First-principles data

| crystal | space group | case | method | remark | result | experiment |
|---|---|---|---|---|---|---|
| CsTlMnO2 | C2/m, monoclinic | - | PBE+U | - | formation energy -1.47 eV per atom | - |
| Zr4Al2CN | P-3m1, trigonal | -1.2% biaxial strain in the (0001) plane | PET-OMAD-S (machine-learned potential) | - | E_strained − E_unstrained 3.825 meV/atom; average of the two in-plane principal stresses (tension taken as positive) -3.163 GPa | - |
| SnSi6Ge7 | R3, rhombohedral | - | GFN1-xTB (tight binding) | - | bulk modulus 76 GPa | - |
| ω-WB2 | - | -0.8% biaxial strain in the (10-10) plane | DFT (PBE) | - | average volume per atom 9.1 A^3/atom | unstrained WB2 (P63/mmc): volume 8.91 Å³/atom (diffraction) |
| Ca2PbZrO6 | Fm-3m, cubic | on the lattice of Sr2PbZrO6 | MACE-MPA-0 (machine-learned potential) | - | lowest q = 0 optical phonon frequency ν_opt (minus sign if imaginary) -230.1 cm^-1 | - |
| ZrPtGe | F-43m, cubic | - | DFT-LDA | - | m_e* 1.13 m0 | - |
| CuSn2CdO4 | Pm | - | DFT (PBE) | - | near-Fermi-level density of states (DOS, window half-width ≈ 0.2 eV) 0.134 states/eV per atom | - |
| Ga2AlN3 | P3m1, trigonal | - | DFT (PBEsol) | - | unit cell dimension a 3.158 Å; c-axis lattice parameter 15.38 Å; theoretical density 5.213 g/cm^3; mean nearest-neighbor separation 1.919 Å; d_min(Ga–first shell) 1.934 Å; largest Ga–ligand distance in the first coordination shell 1.960 Å | - |
| ordered Ge0.5Si0.5O2 | Cmmm, orthorhombic | +1% biaxial strain in the (100) plane | DFT (PBEsol) | - | static dielectric constant κ 13.1 | - |
| Zn6S2Se3Te | P3m1, trigonal | - | r2SCAN meta-GGA | - | average volume per atom 22.6 A^3/atom | - |
| Sr4GeBr4 | P-43m, cubic | - | PBE+D3(BJ) | without LO-TO splitting | highest-frequency Γ mode without LO–TO splitting 155 cm^-1 | - |
| InSb | - | -2% uniaxial strain along [001] | PBE+D3(BJ) | - | computed band gap 0.00 eV | unstrained InSb (sphalerite, F-43m): band gap 0.18 eV (at Γ) |
| TaVMoSi6 | P2, monoclinic | +2.4% biaxial strain in the (001) plane | PET-OMat-S (machine-learned potential) | - | E_strained − E_unstrained 20.67 meV/atom; average of the two in-plane principal stresses (tension taken as positive) 9.662 GPa | - |
| Ba3HfTi2O9 | P4mm | -2% uniaxial strain along [001] | r2SCANh | - | computed band gap 2.89 eV | - |
| In2Ga3AlSb6 | Pmm2 | -2.4% biaxial strain in the (100) plane | PET-MAD-S 1.6 (machine-learned potential) | - | average volume per atom 30.0 A^3/atom | - |
| LiAgNb2O6 | R3, rhombohedral | +3.6% biaxial strain in the (0001) plane | GLLB-SC | doubtful | harmonic mean of the directional hole effective masses 2.797 m0 | - |
| Co2Pt2GaGe | P-6m2, hexagonal | on the lattice of Co2Pt2SiGe | DFT (PBE) | - | computed band gap 0.00 eV | - |
| rock-salt HfC | Fm-3m, cubic | -1% biaxial strain in the (110) plane | DFT (PBEsol) | - | theoretical density 13.15 g/cm^3; mean nearest-neighbor separation 2.279 Å; d_min(C–first shell) 2.279 Å; largest C–ligand distance in the first coordination shell 2.297 Å; strain perpendicular to the (110) plane 0.543 % | unstrained HfC (NaCl type, Fm-3m): density 12.67 g/cm³ (X-ray density) |
| ordered Al0.5Ga0.5N | P4/mmm, tetragonal | +1% uniaxial strain along [110] | PBE+D3(BJ) | - | E_strained − E_unstrained 0.795 meV/atom; tension-positive uniaxial stress 2.825 GPa | - |
| ordered Bi2Ga0.5Al0.5Sb3 | Pm, monoclinic | - | DFT (PBE) | - | average volume per atom 32.9 A^3/atom | - |
| Al3BN4 | Cmc2_1, orthorhombic | - | PET-OMat-S+D3(BJ) (machine-learned potential) | - | average volume per atom 9.1 A^3/atom | - |
| MoMn3O8 | P2/m, monoclinic | - | SevenNet-l3i5 (machine-learned potential) | - | shear modulus (VRH average) 50.62 GPa; Hill-averaged Young's modulus 136.4 GPa | - |
| Pb4SSe3 | P-6m2 | - | PBEsol+U | doubtful | mean electronic dielectric constant ε_∞ 11.17; n_avg (long-wavelength limit, mean over directions) 3.342 | - |
| ordered MgZr0.5Ti0.5O3 | I4/m, tetragonal | - | r2SCAN+rVV10 | doubtful | harmonic mean of the directional hole effective masses 0.861 m0 | - |